Computed values

- AuCu3-type Pd3Y: hybrid DFT (HSE06) heat of formation -1.1 eV/atom; vs measured: formation enthalpy = -316 kJ/mol (direct synthesis calorimetry)
- rhombohedral Ag3FrRb2Sb2 (space group R-3m): rev-vdW-DF2 heat of formation -0.3 eV/atom
- tetragonal AuCl5Fr2 (space group P4/mmm): hybrid DFT (HSE06) (remark: doubtful: it relaxed to a cell whose proportions differ from the given one's by over 8%) heat of formation -1.2 eV/atom
- monoclinic Bi2SSb2SeTe4 (space group P2/m): DFT (LDA) heat of formation -0.2 eV/atom
- triclinic GaGeKS3Se (space group P1): DFT (LDA) heat of formation -0.8 eV/atom
- trigonal Al3As2InN2 (space group P3m1): PET-OMAD-S (machine-learned potential) heat of formation -0.4 eV/atom
- hexagonal N6Nb4TaZr (space group P-6m2): DFT (r2SCAN) heat of formation -1.4 eV/atom
- tetragonal AsLi2Mg2P (space group P-4m2), (1+1) SL: DFT (LDA) heat of formation -0.8 eV/atom
- HfZrSn2S8 (space group C2/m): DFT (r2SCAN) heat of formation -1.1 eV/atom
- Ba2NiPt2 (space group P-3m1): PET-OMat-S (machine-learned potential) heat of formation -0.4 eV/atom
- tetragonal Cs4CuO2RbS (space group P4/mmm): r2SCAN+D4 (remark: doubtful: it includes the strain energy of another functional's geometry) heat of formation -1.2 eV/atom
- tetragonal CuRu (space group P4mm): r2SCAN+SOC heat of formation 0.2 eV/atom
- monoclinic Pb9SeTe2 (space group C2/m): BEEF-vdW heat of formation -0.1 eV/atom
- hexagonal MoN4RuTi2 (space group P-6m2): rev-vdW-DF2 (remark: doubtful: it includes the strain energy of another functional's geometry) heat of formation -0.9 eV/atom
- monoclinic C4Mo2TaW (space group P2/m): DFT (r2SCAN) heat of formation -0.1 eV/atom
- monoclinic As2SbSc6Se3 (space group C2/m): BEEF-vdW heat of formation -1.4 eV/atom
- Zr3SnSe8 (space group R-3m): rVV10 heat of formation -1.0 eV/atom
- rock-salt CHf: rMS-RPBEl heat of formation -1.0 eV/atom; vs measured: formation enthalpy = -230.1 kJ/mol (298 K)
- LaY3Sb2Se2 (space group Pm): DFT (r2SCAN) heat of formation -1.8 eV/atom
- monoclinic KLiMg3O4 (space group Cm): DFT (r2SCAN) heat of formation -2.5 eV/atom
- trigonal Ag2Pd (space group P-3m1): hybrid DFT (HSE06) heat of formation -0.1 eV/atom
- monoclinic BrCl4ITl2Zr (space group Cm): DFT (r2SCAN) heat of formation -1.6 eV/atom
- monoclinic Pb4S2SeTe (space group C2/m): PET-MAD-S 1.6 (machine-learned potential) heat of formation -0.6 eV/atom
- hexagonal Nb5Ti (space group P-6m2): hybrid DFT (HSE06) heat of formation 0.2 eV/atom
- trigonal Ag3AuInSn (space group P3m1): DFT (LDA) (remark: doubtful: it includes the strain energy of another functional's geometry) heat of formation 0.0 eV/atom
- tetragonal AgSiZr2 (space group P4/mmm): r2SCAN+rVV10 heat of formation -0.3 eV/atom
- tetragonal Ba5Ga (space group P4/mmm): AM05 heat of formation -0.1 eV/atom
- trigonal Pt3SbZn2 (space group P-3m1): DFT (PBEsol) heat of formation -0.3 eV/atom
- trigonal Be2Pb2SSe3 (space group P3m1): TM heat of formation -0.5 eV/atom
- tetragonal Ga2RhV5 (space group P-4m2): DFT (LDA) (remark: doubtful: it includes the strain energy of another functional's geometry) heat of formation -0.4 eV/atom
- cubic InOY3 (space group Pm-3m): DFT (LDA) heat of formation -1.7 eV/atom
- cubic Ag3AsO4 (space group P-43n): hybrid DFT (HSE06) heat of formation -0.7 eV/atom; vs measured: formation enthalpy = -634.29 kJ/mol, or -0.82175 eV/atom (298.15 K)